{"compound": "87R-SiC", "space_group": "R3m, no. 160", "method": "GGA-PBEsol", "average volume per atom [Å^3/atom]": 10.3, "measured": "volume = 10.36 Å³/atom (diffraction)"}
{"compound": "In2LaNaI6", "space_group": "R3, no. 146", "system": "[0001] axis strained uniaxially by -4.5%", "method": "HSE06", "lattice parameter a [Å]": 8.667, "c-axis lattice parameter [Å]": 20.99, "mass density [g/cm³]": 4.207, "avg. NN distance r_NN [Å]": 3.232, "minimum first-shell distance around Na [Å]": 3.209, "longest Na bond length in the first coordination shell [Å]": 3.309}
{"compound": "L12 Pt3Fe", "space_group": "Pm-3m, no. 221", "method": "PBEsol+SOC", "remark": "not the ground state", "magnetization M [Bohr magnetons per atom]": 1.05, "measured": "Pt3Fe (disordered, Fm-3m): saturation moment per atom = 1 μB (disordered by plastic deformation, 24.9 at.% Fe)"}
{"compound": "4H-Ag", "space_group": "P6_3/mmc, no. 194", "system": "+2% [11-20] uniaxial strain, lateral dimensions fixed", "method": "GFN1-xTB (tight binding)", "energy relative to the unstrained structure [meV atom⁻¹]": 3.590, "axial stress under uniaxial loading (tensile positive) [GPa]": 2.712}
{"compound": "SrAuO2", "space_group": "C2/m", "system": "-0.5% uniaxial strain along [010]", "method": "MS-B86bl", "energy relative to the unstrained structure [meV atom⁻¹]": 0.220, "axial stress under uniaxial loading (tensile positive) [GPa]": -0.679}
{"compound": "Y2S3", "space_group": "Fddd, no. 70", "system": "in the Sc2S3 lattice", "method": "mBEEF", "optical transition energy (median) [eV]": 6.398}
{"compound": "Al4Fe5Cr", "space_group": "P4/mmm, no. 123", "system": "[001] axis strained uniaxially by +0.75%", "method": "GGA-PBEsol", "largest local magnetic moment (spin contribution) [Bohr magnetons]": 0.705, "energy relative to the unstrained structure [meV atom⁻¹]": 0.392, "axial stress under uniaxial loading (tensile positive) [GPa]": 1.518}
{"compound": "Sn2SiGe2", "space_group": "R3m", "system": "+2.4% biaxial strain in the (0001) plane", "method": "GGA-PBEsol", "density of states N(E) averaged over approximately E_F ± 0.2 eV [states/eV per atom]": 0.095, "energy relative to the unstrained structure [meV atom⁻¹]": 9.985, "mean in-plane normal stress in the tension-positive convention [GPa]": 2.498}
{"compound": "FeAg2Se2O6", "space_group": "R-3m, no. 166", "method": "HSE06", "remark": "not the ground state", "largest local magnetic moment (spin contribution) [Bohr magnetons]": 3.672}
{"compound": "MoPt2SnSe8", "space_group": "P2/m, no. 10", "method": "r²SCAN", "remark": "doubtful: it includes the strain energy of another functional's geometry", "ΔE_f [eV per atom]": -0.38}
{"compound": "marcasite-type FeSe2", "method": "MACE-MPA-0 (machine-learned potential)", "average volume per atom [Å^3/atom]": 16.3, "measured": "volume = 16.52 Å³/atom (198 K, diffraction)"}
{"compound": "stannite-type InMn2CuSe4", "space_group": "I-42m, no. 121", "system": "[110] axis strained uniaxially by +1%", "method": "HSE06", "lattice parameter a [Å]": 5.896, "c-axis lattice parameter [Å]": 11.70, "mass density [g/cm³]": 4.934, "avg. NN distance r_NN [Å]": 2.507, "minimum first-shell distance around In [Å]": 2.603, "longest In bond length in the first coordination shell [Å]": 2.606, "measured": "unstrained InMn2CuSe4 (I-42m): a = 5.811, c = 11.574 Å (powder X-ray diffraction)"}
{"compound": "ZnLi2GeS4", "space_group": "Fmm2, no. 42", "method": "BEEF-vdW", "remark": "doubtful: it includes the strain energy of another functional's geometry", "energy relative to the ordered I-4 structure [meV atom⁻¹]": 13.57}
{"compound": "NiCuNaSe2", "space_group": "Cm, no. 8", "method": "GGA-PBEsol", "computed energy gap [eV]": 0.00}
{"compound": "Al3P2As", "space_group": "P3m1", "system": "at 4 GPa", "method": "optB88-vdW", "computed direct gap E_g,dir [eV]": 2.583}
{"compound": "Pt6CrTa", "space_group": "P-6m2, no. 187", "method": "r²SCAN", "remark": "doubtful: two programs disagree under PBEsol", "magnetization M [Bohr magnetons per atom]": 0.42}
{"compound": "TiSe", "space_group": "Pnma", "system": "-1.2% biaxial strain in the (001) plane", "method": "GGA-PBEsol", "average volume per atom [Å^3/atom]": 16.6, "measured": "unstrained TiSe (Pnma): volume = 17.56 Å³/atom (diffraction)"}
{"compound": "Ni5Fe3", "space_group": "R-3m, no. 166", "method": "PET-OMat-S (machine-learned potential)", "elastic stiffness c44 [GPa]": 73.44, "ν_H": 0.295, "longitudinal acoustic velocity (polycrystalline average) [km s⁻¹]": 5.618, "S-wave velocity of the polycrystalline material [km s⁻¹]": 3.031, "Debye temperature Θ_D from the average sound velocity [K]": 451.7}
{"compound": "WO3", "space_group": "P2_1/c, no. 14", "method": "HSE06@PBE", "computed energy gap [eV]": 3.37, "measured": "WO3 (γ, monoclinic I): band gap = 2.6 eV (298 K)"}
{"compound": "Al2GeSe", "space_group": "I-42d", "system": "-1.6% biaxial strain in the (001) plane", "method": "DD-r²SCANH", "computed direct gap E_g,dir [eV]": 2.150}
{"compound": "ZnInCaSi2", "space_group": "I-4m2, no. 119", "method": "LDA", "density of states N(E) averaged over approximately E_F ± 0.2 eV [states/eV per atom]": 0.320}
{"compound": "AgCoTa", "space_group": "Cmcm, no. 63", "system": "[010] axis strained uniaxially by -0.8%", "method": "r²SCAN", "longest Ag bond length in the first coordination shell [Å]": 3.259, "mean strain normal to the load axis [%]": 0.190}
{"compound": "SnPbSSe", "space_group": "Pmmn", "method": "MS0", "average volume per atom [Å^3/atom]": 27.1}
{"compound": "Ti3W2Rh", "space_group": "I4/mmm", "system": "I4/mmm order with 67% unlike pairs", "method": "r²SCAN", "mass density [g/cm³]": 11.02, "avg. NN distance r_NN [Å]": 2.695, "lattice parameter a [Å]": 4.433, "c-axis lattice parameter [Å]": 18.84}